Computed values

crystal  space group  case  functional  remark  result  expt.
MgZn7S8  P3m1  -  BLYP  -  calculated widest gap in the density of states around EF 2.337 eV; calculated E_LUMO − E_HOMO 2.337 eV  -
BiSb2ScTe6  R3m, No. 160  Zn-on-Bi substitution, substituted fraction x = 1/4  EV93  -  calculated widest gap in the density of states around EF 0.641 eV; calculated E_LUMO − E_HOMO 0.000 eV  -
monoclinic zinc molybdenum oxide  -  -  DD-PBE0  -  calculated widest gap in the density of states around EF 3.977 eV; calculated E_LUMO − E_HOMO 3.977 eV  optical gap 3.17 eV (at an unstated temperature, by optical absorption, on a powder of microcrystals)
Mg2O3V  Immm, No. 71  neutral vanadium vacancy defect, 48-atom host supercell  B3PW91  -  calculated widest gap in the density of states around EF 2.393 eV; calculated E_LUMO − E_HOMO 0.322 eV; total spin moment ms of the cell 1.004 μB; highest spin magnetic moment among all atomic sites 2.572 μB  -
B3Ca4LiN6  Im-3m, No. 229  neutral H interstitial, 28-atom host supercell  DFT-HSE06  -  calculated widest gap in the density of states around EF 1.653 eV; calculated E_LUMO − E_HOMO 1.052 eV; total spin moment ms of the cell 1 μB; highest spin magnetic moment among all atomic sites 0.151 μB  -
modified spinel zinc orthosilicate  -  Cu-on-Si substitution, substituted fraction x = 1/4  r²SCAN+rVV10  -  calculated widest gap in the density of states around EF 2.301 eV; calculated E_LUMO − E_HOMO 0.000 eV  undoped Zn2SiO4 (willemite, R-3): band gap 5.4 eV
Ga2S2Te  I41md, No. 109  Ta-on-Ga substitution, substituted fraction x = 1/16  r²SCAN+D3(BJ)  -  calculated widest gap in the density of states around EF 1.158 eV; calculated E_LUMO − E_HOMO 0.827 eV  -
CuGaMnS3  P1, No. 1  neutral Cu-on-Ga antisite, 36-atom host supercell  DFT-PBEsol  doubtful: the moment doesn't fit the electron count, so bands are partly filled on this k-mesh  calculated widest gap in the density of states around EF 0.599 eV; calculated E_LUMO − E_HOMO 0.000 eV  -
tetradymite-type Bi2Se2Te  -  Hf-on-Bi substitution, substituted fraction x = 1/14  DFT-r2SCAN  -  calculated widest gap in the density of states around EF 1.236 eV; calculated E_LUMO − E_HOMO 0.000 eV  undoped Bi2Se2Te (alloy, R-3m): band gap 0.25 eV (ARPES at 10-80 K)
GaIn2N5Sc2  R-3m, No. 166  neutral In-on-Sc antisite, 30-atom host supercell  MN12-SX  -  calculated widest gap in the density of states around EF 2.280 eV; calculated E_LUMO − E_HOMO 2.280 eV  -
Tl3AsSe3 (thallium arsenic selenide)  R3m, No. 160  neutral Se vacancy defect, 28-atom host supercell  DFT (LDA)  -  calculated widest gap in the density of states around EF 0.429 eV; calculated E_LUMO − E_HOMO 0.225 eV  undoped Tl3AsSe3 (R3m): band gap 1.3 eV
wurtz-stannite CZSiS  -  Zr-on-Zn substitution, substituted fraction x = 1/4  GW (G0W0 from r²SCAN)  -  calculated widest gap in the density of states around EF 1.503 eV  undoped Cu2ZnSiS4 (orthorhombic wurtz-stannite, Pmn21): optical gap 3.25 eV (optical band edge)
ScVO4 (scandium orthovanadate)  C2/c, No. 15  -  B1WC  -  calculated widest gap in the density of states around EF 3.945 eV; calculated E_LUMO − E_HOMO 3.945 eV  ScVO4 (I41/amd): optical gap 3.49 eV (77 K, lowest band of the luminescence excitation spectrum)
ordered GaTe0.375Se0.625  Pm, No. 6  neutral Te self-interstitial, 32-atom host supercell  HSE06+D3(BJ)  -  calculated widest gap in the density of states around EF 1.179 eV; calculated E_LUMO − E_HOMO 1.179 eV  -
Cd5HgS3Se3  P3m1, No. 156  neutral Cd-on-Hg antisite, 48-atom host supercell  HISS+SOC  -  calculated widest gap in the density of states around EF 1.422 eV; calculated E_LUMO − E_HOMO 1.422 eV  -
AgCs2S4V  Fddd, No. 70  Sn-on-vanadium substitution, 16.7% Sn substitution  HSE12s  doubtful: the k-mesh, or the interpolation on it, may be too coarse  calculated widest gap in the density of states around EF 2.405 eV  -